Calculated properties

CsCl-type LuPd in Pm-3m, No. 221 was studied in r2SCAN+D3, where its E_form equals -0.94 eV per atom. trigonal SrGe2 was studied in optB88-vdW, where its E_form equals -0.58 eV per atom. ZrI3 in Pmmn, No. 59 was studied in r2SCAN, where its E_form equals -1.13 eV per atom. In the lab, ZrI3 (phase not stated) shows a formation enthalpy of -397.48 kJ/mol (298 K). rock-salt NaBr in Fm-3m was studied in PBE+D3, where its E_form equals -1.63 eV per atom. When it is measured, the formation enthalpy is -361.41 kJ/mol (single crystal, 298.15 K, solution calorimetry). witherite (BaCO3) was studied in PET-OMat (a learned potential that was trained on PBE), at its own relaxed structure and not DFT's, where its E_form equals -2.27 eV per atom. When it is measured, the formation enthalpy is -1213 kJ/mol, or -2.5144 eV/atom (witherite, 298 K). Cu2SnS3 in Cc, No. 9 was studied in SCAN, where its E_form equals -0.40 eV per atom. Experimentally, it has a formation enthalpy of -264 kJ/mol (from its formation enthalpy from sulphides). Pb7O4(BO3)Br3 in C2/c, No. 15 was studied in r2SCAN, where its E_form equals -1.46 eV per atom. Within r2SCAN, corrected for spin-orbit coupling, β-ThSi2 is found to have an E_form of -0.63 eV per atom. In the lab, it shows a formation enthalpy of -174.1 kJ/mol (hexagonal, 298 K). C15 NbCr2 was studied in revTPSS, where its E_form equals -0.01 eV per atom. When NbCr2 (Fd-3m) is measured, the formation enthalpy is -5 kcal/mol (298 K). alpha-Bi2Mo3O12 was studied in revPBE+D3 (remark: D3 may have made this false; it relaxed far from the starting structure), where its E_form equals -1.73 eV per atom. marcasite-type OsSb2 was studied in PBE+D3, where its E_form equals -0.04 eV per atom. In experiments on it, the formation enthalpy is -22.2 kJ/mol (powder, high-temperature direct synthesis calorimetry). rhombohedral TiF3 in R-3c, No. 167 was studied in r2SCAN+rVV10, where its E_form equals -3.67 eV per atom. When it is measured, the formation enthalpy is -1435.5 kJ/mol (298.15 K). ferroelectric Sn2P2S6 was studied in PBEsol, where its E_form equals -0.38 eV per atom. Within r2SCAN+rVV10, NaGe3P3 in Pmc21, No. 26 is found to have an E_form of -0.21 eV per atom. Ag2MoI4O14 in C2/c, No. 15 was studied in LAK, where its E_form equals -0.75 eV per atom. Within vdW-DF-cx, goslarite (ZnSO4·7H2O) is found to have an E_form of -1.13 eV per atom. Experimentally, ZnSO4·7H2O (P212121) has a formation enthalpy of -3077 kJ/mol for ZnSO4(H2O)7 (orthorhombic).